Calculated properties

According to vdW-DF-C09, Al substituting for Zn (site 1 of 3) in MgZn3S4 in Cm (1 in 12) has a calculated largest eigenvalue gap in the neighborhood of the Fermi level of 2.383 eV and a calculated gap between the highest occupied and lowest unoccupied levels of 0.000 eV. In experiments on Zn0.75Mg0.25S (alloy, P63mc), the band gap is 3.95 eV (film, 300 K, optical transmission). According to r2SCAN, Mg substituting for Tl (site 1 of 2) in FrTl3I4 in Cmmm (1 in 12) has a calculated gap between the highest occupied and lowest unoccupied levels of 0.000 eV.